Calculated properties

## Be3 Cd3 Se4 Te2 (P3m1, no. 156)
DFT-LDA results
theoretical band-gap energy: 0.26 eV

## TiC (P6/mmm)
HSE06 hybrid DFT results
theoretical band-gap energy: 0.00 eV

## Ge2 Nb1 W1 (P-6m2, no. 187)
DFT (PBEsol) results
theoretical band-gap energy: 0.00 eV

## β-Si₃N₄, +3.38% shear strain between [0001] and [11-20]
vdW-DF3-opt2 results
theoretical band-gap energy: 4.29 eV
observed: unstrained Si3N4 (amorphous): band gap 5.0 eV (approximate value)

## As1 Ge1 La2 Pd2 (P-6m2, no. 187), at 2 GPa
HSEsol+SOC results
theoretical band-gap energy: 0.00 eV

## Mn2 Nb3 Pd1 (P4/mmm, no. 123)
BLYP results
theoretical band-gap energy: 0.00 eV

## In2 Se1 (C2/m, no. 12)
HSE06 hybrid DFT results
theoretical band-gap energy: 0.00 eV

## Bi1 Na1 O6 Sn2 (R3, no. 146)
MGGAC results
theoretical band-gap energy: 2.98 eV

## K2PtCl6-type Rb₂HfCl₆
HSE06 hybrid DFT results
theoretical band-gap energy: 5.56 eV

## N2 Si1 Zn1 (P3m1, no. 156), +0.75% uniaxial strain along [11-20]
r2SCAN meta-GGA results
theoretical band-gap energy: 1.13 eV

## Ag3VS3Se (R3m)
DSH results
theoretical band-gap energy: 2.74 eV

## Cd1 Pb2 S3 (Immm, no. 71), on the lattice of MgPb2S3
HSE06 hybrid DFT results
theoretical band-gap energy: 1.00 eV

## Be1 Hg1 Te3 Zn1 (Imm2, no. 44)
revPBE0 results
theoretical band-gap energy: 2.26 eV

## Sr2AuO4 (I4/mmm), on the lattice of Sr2CuO4
HSE06 hybrid DFT results
theoretical band-gap energy: 0.00 eV

## Mg2ZrO4 (Pbam)
r2SCAN+D3(BJ) results
theoretical band-gap energy: 4.40 eV

## NbIrAgPt (Pmmm), on the lattice of NbIrRhPt
HSE06 hybrid DFT results
theoretical band-gap energy: 0.00 eV

## MnMoF6 (R-3)
r2SCAN meta-GGA results
theoretical band-gap energy: 0.00 eV

## Ag1 Na2 Sn1 (F-43m, no. 216)
DFT-LDA results
theoretical band-gap energy: 0.00 eV

## Cd1 Cu2 Ge1 S2 Se2 (P1, no. 1)
rev-vdW-DF2 results
theoretical band-gap energy: 0.16 eV

## Mg1 O3 Si1 (C2/m, no. 12)
LDA+U results
theoretical band-gap energy: 4.57 eV
observed: Mg1 O3 Si1 (enstatite, Pbca): band gap 8.8 eV (300 K, normal-incidence specular reflectance)

## Nb1 S4 W1 (P-6m2, no. 187)
DFT-LDA results
theoretical band-gap energy: 0.00 eV

## In1 S2 Tl1 (R3m, no. 160)
SCAN results
theoretical band-gap energy: 1.10 eV
observed: In1 S2 Tl1 (monoclinic layered, C2/c): band gap 2.23 eV (300 K, optical measurements)

## Cu3Au-type Pt₃In, +3.6% uniaxial strain along [001], other dimensions held
WC results
theoretical band-gap energy: 0.00 eV
observed: unstrained Pt3In (Cu3Au type, Pm-3m): band gap 0 eV (a metal, no gap)

## RbPbI3 (I4/mcm)
DD-r2SCANH results
theoretical band-gap energy: 2.77 eV